First-principles data

Task: estimate the PBE+SOC result for RuCu (P-6m2).
Answer: calculated band gap Eg 0.00 eV

Q: What does PBE give for Pt2GeSi (P4/mmm)?
A: The calculated band gap Eg is 0.00 eV.

Task: estimate the PBE+D3 result for rock-salt LiI.
Answer: calculated band gap Eg 4.36 eV
As measured, it has a band gap of 6.1 eV (rock salt, mostly low-temperature values).

Q: What does GW (G₀W₀@PBEsol) give for zinc-blende AlAs (F-43m) (-1% biaxial strain in the (111) plane)?
A: The calculated band gap Eg is 1.91 eV.
In the lab, unstrained AlAs (zinc blende, F-43m) shows a band gap of 2.1 eV (photoresponse of surface barrier contact).